Mg2CdPb (F-43m) / DFT-PBEsol (remark: doubtful) / ⟨vF⟩: 8.544 10⁵ m/s
GaAlN2 (P3m1), -1.6% biaxial strain in the (11-20) plane / DFT-PBE / energy relative to the unstrained structure: 6.829 meV atom⁻¹ / average of the two in-plane principal stresses (tension taken as positive): -6.110 GPa
AgCuPdSn (Pm) / DFT (r2SCAN) / electronic density of states near the Fermi level (within about 0.2 eV): 0.341 states/eV per atom
AlGa₂N₃ (Cm), biaxial ε∥ = -1.5%, (001) plane / DFT-PBEsol / theoretical Eg: 2.62 eV [expt.: AlGa2N3 (alloy, P63mc): band gap = 4.09 eV (film, photoluminescence peak)]
Al₂LaO₆Y (R32) / RPBE (remark: doubtful: it includes the strain energy of another functional's geometry) / E_form: -3.03 eV atom⁻¹
Al₃IrNbRu₄Ti (Amm2), (100)-plane biaxial strain: -2.25%, cell clamped out of plane / DFT (r2SCAN) / mean nearest-neighbour distance: 2.529 angstrom / minimum first-shell distance around Ti: 2.471 angstrom / longest Ti bond length in the first coordination shell: 3.178 angstrom
HfNbO₈Ti₂ (Cm), (001)-plane biaxial strain: +1.5%, cell clamped out of plane / SevenNet-l3i5 (machine-learned potential) / energy relative to the unstrained structure: 6.447 meV atom⁻¹ / average of the two in-plane principal stresses (tension taken as positive): 4.890 GPa
B2 CoAl (Pm-3m), at 10 GPa / DFT (LDA) (remark: without LO-TO splitting) / highest phonon wavenumber at q = 0 (without LO–TO splitting): 374 cm^-1
ordered Sn₀.₁₂₅Si₀.₈₇₅C (Cm) / GFN1-xTB (tight binding) / hole effective mass (harmonic mean over directions): 1.264 m₀
MgAlB2C2 (Pmm2) / DFT-PBEsol / theoretical Eg: 0.00 eV
Al₂LaO₆Ti (R32), at 7.5 gigapascals / DFT-PBE / electronic density of states near the Fermi level (within about 0.2 eV): 0.259 states/eV per atom / spin polarization around the Fermi energy: 100 % / maximum local spin moment: 1.091 μ_B
FeSe, ultrathin sheet / DFT (LDA) (remark: doubtful) / electron work function: 4.62 eV
L10 AlTi, at 6 gigapascals / DFT-PBEsol (remark: without LO-TO splitting) / highest phonon wavenumber at q = 0 (without LO–TO splitting): 340 cm^-1
ordered In₀.₂₅Ga₀.₂₅Al₀.₅N (Pm) / optB88-vdW / atomic volume: 12.3 Å³/atom
Hf₂O₉Pb₃Ti (P4/mmm) / MACE-MPA-0 (machine-learned potential) / E_form: -2.61 eV atom⁻¹
hcp Ag (P6₃/mmc) / DFT (r2SCAN) / minimum optical phonon frequency ω_min at the Γ point (imaginary modes negative): 67.48 cm^-1
AlO₃Sc (R3c), biaxial ε∥ = +1.6%, (0001) plane / DFT (LDA) / theoretical Eg: 4.56 eV
NaBaCeSbO6 (F-43m), -1.5% uniaxial strain along [111], other dimensions held / DFT-PBEsol (remark: doubtful) / hole effective mass (harmonic mean over directions): 1.895 m₀
AsBrW (P6̄m2) / PBE+D3(BJ) / a: 3.123 angstrom / cell length c: 13.61 angstrom / volumetric mass density: 9.780 g/cm3 / mean nearest-neighbour distance: 2.629 angstrom
CNZr₂ (C2/m), biaxial ε∥ = +1.2%, (001) plane / DFT-PBE / longest Zr bond length in the first coordination shell: 2.382 angstrom / strain along the (001) plane normal: -0.596 %
TaW (Cmmm) / SCAN / electronic density of states near the Fermi level (within about 0.2 eV): 0.728 states/eV per atom / ⟨vF⟩: 6.521 10⁵ m/s
GaPO4 (C2221), -1.6% uniaxial strain along [010] / DFT (LDA) / hole effective mass (harmonic mean over directions): 3.517 m₀
MoRu₃Si₃V₂ (Amm2) / PET-OMAD-S (machine-learned potential) / minimum optical phonon frequency ω_min at the Γ point (imaginary modes negative): 77.70 cm^-1
ordered WS₁.₅Te₀.₅ (Imm2), biaxial ε∥ = +2.4%, (010) plane / PBE+D3(BJ) (remark: doubtful: the gap is so narrow that the bands may be inverted) / electron band mass: 0.41 m₀